Crystal & Space group & Theory & Total magnetic moment per atom [Bohr magnetons per atom] & measured \\
\hline
Pb$_6$Mn$_6$O$_{19}$ & R$\bar{3}$m & r2SCAN+U & 0.52 & - \\
Ba$_3$SiO$_5$ & I4/mcm & r²SCAN & 0.00 & - \\
LaCo$_2$As$_2$ & I4/mmm & GGA-PBE & 0.33 & saturation moment per atom 0.2 μB (single crystal, 2 K, magnetization against field) \\
K2NiF4-type Cs$_2$CdCl$_4$ & I4/mmm & r2SCAN+rVV10 & 0.00 & - \\
Y2Mg7S10 & P-1 & GGA-PBE & 0.00 & - \\
Pb$_2$BrCl$_3$ & Pmc2$_1$ & r2SCAN+rVV10 & 0.00 & - \\
CsLiCdTe$_2$ & P4$_2$/mmc & r2SCAN+rVV10 & 0.00 & - \\
monoclinic double perovskite Sr$_2$YNbO$_6$ & - & HSE & 0.00 & - \\